First-principles data

Within HSE06@PBE, Ca2NCl (P-3m1) is found to have a computed E_gap of 3.36 eV.
Within PBE, w-InN is found to have a K_0 of 124 GPa. Experiment gives it a bulk modulus of 125.5 GPa (wurtzite, fitted with unusually high pressure derivative 12.7, angle-dispersive X-ray diffraction).
B₃Sb₂As (Imm2) was studied in rev-vdW-DF2, where its hole conductivity effective mass (directional harmonic mean) equals 0.223 m0.
Within RPBE, PtNiGeSi (Pm) (remark: doubtful: it includes the strain energy of another functional's geometry) is found to have a formation enthalpy of -0.43 eV per atom.
Within PBE+rVV10L, HfSnSe4 (P4/mmm) is found to have a cell volume per atom of 24.8 Å³ per atom.
A 2D sheet of GaS was studied in PET-OMat-S (machine-learned potential), where its lowest zone-center optical phonon frequency (negative if imaginary) equals 68.15 cm-1.
InGa3Al2N6 (P3m1) was studied in PBE, where its computed direct gap E_g,dir equals 0.902 eV.
Within MACE-MPA-0 (machine-learned potential), Ba₂Ge₃ (Imm2) is found to have a formation enthalpy of -0.47 eV per atom.
Cd₃SSeTe (P3m1) (+1.5% (0001) biaxial strain) was studied in Stillinger-Weber (force field), where its lowest zone-center optical phonon frequency (negative if imaginary) equals 53.98 cm-1.
Within PBEsol, ordered Na₀.₅Li₀.₅Te (P6₃/mmc) is found to have an electronic density of states near the Fermi level (within about 0.2 eV) of 0.113 states/eV per atom.
ScAsO₄ (I4̄) was studied in PBE, where its lowest zone-center optical phonon frequency (negative if imaginary) equals 60.38 cm-1.
Ni2MnIn (Fm-3m) (-2.4% biaxial strain in the (001) plane) was studied in PBEsol, where its electronic density of states near the Fermi level (within about 0.2 eV) equals 0.719 states/eV per atom, its mean Fermi velocity ⟨v_F⟩ equals 4.267 10⁵ m/s, its DOS spin polarization near E_F equals -36.59 % and its maximum local spin moment equals 3.527 Bohr magnetons. In the lab, unstrained Ni2MnIn (Fm-3m) shows an ordered moment of 3.7 μB (for Mn, 15 K, XMCD).
Within PBE, BaSrTi₂O₆ (I4mm) (sheared by +4.5% between the [001] and [100] axes) is found to have a conduction-band effective mass of 0.84 m0.
Within SevenNet-l3i5 (machine-learned potential), IrPd3 (P-6m2) is found to have a Voigt–Reuss–Hill shear modulus of 63.30 GPa, an isotropic Young's modulus in the Voigt–Reuss–Hill (VRH) scheme of 171.7 GPa, an elastic tensor component C11 of 298.5 GPa, an elastic tensor component C12 of 173.6 GPa, an elastic tensor component C13 of 131.2 GPa and an elastic tensor component C33 of 318.8 GPa.
Within LDA, CrTiHfN₃ (Imm2) is found to have a magnetization M of 0.31 Bohr magnetons per atom.
Within WC, ordered AlP₀.₅Sb₀.₅ (R3̄m) is found to have an electronic density of states near the Fermi level (within about 0.2 eV) of 0.384 states/eV per atom and a mean Fermi velocity ⟨v_F⟩ of 8.568 10⁵ m/s.
Within PET-OMat-S (machine-learned potential), 1T-RhTe₂ (P3̄m1) (remark: without LO-TO splitting) is found to have an ω_max(Γ) of 184 cm-1.
Pt3Cd3Sn2 (Pm) was studied in PBEsol, where its formation enthalpy equals -0.29 eV per atom.
Cs₂NaBiI₆ (P4/mmm) (P4/mmm ordered phase, 67% dissimilar pairs) was studied in PBE+D3, where its computed E_gap equals 0.50 eV.
Within PBEsol, orthorhombic LaScO₃ (Pnma) is found to have a formation enthalpy of -3.63 eV per atom.
Within SevenNet-l3i5 (machine-learned potential), Fe₂CoNi₃B₆ (Amm2) is found to have a cell volume per atom of 8.1 Å³ per atom.
Sr2ZrHfO6 (Pmm2) was studied in PBEsol, where its cell volume per atom equals 14.0 Å³ per atom.
Within LDA, AlF₃ (Pm3̄m) (+2% (001) biaxial strain) is found to have a computed E_gap of 7.22 eV. When unstrained AlF3 (R-3c) is measured, the band gap is 11.0 eV (approximate value).
Sc₂BiFeO₆ (Cm) (+1% (001) biaxial strain) was studied in PBE+U, where its maximum local spin moment equals 3.757 Bohr magnetons.